Calculated properties

* monoclinic Ti2WAl2 (C2/m), at 10 gigapascals: DFT (PBEsol) volume 15 Å³/atom
* TiIrGe (Pnma): DFT (r2SCAN) lattice constant a 6.294 Å, lattice constant b 3.944 Å, lattice constant c 7.363 Å, density 11.37 g/cm³, mean distance to the nearest neighbour 2.525 Å, shortest distance from Ir to another atom 2.435 Å [observed: a = 6.267, b = 3.944, c = 7.362 Å (polycrystal, 295 K, powder XRD, on the paper's own axes)]
* WSe2 (P-6m2), at 8 GPa: r2SCAN+rVV10 calculated smallest direct gap 1.933 eV [observed: WSe2 (2H, P63/mmc) at ambient pressure: smallest direct gap = 1.71 eV (77 K, A exciton transition energy, exciton binding not added)]
* rhombohedral Ag4CuCl5 (R3m): B3LYP calculated smallest direct gap 2.336 eV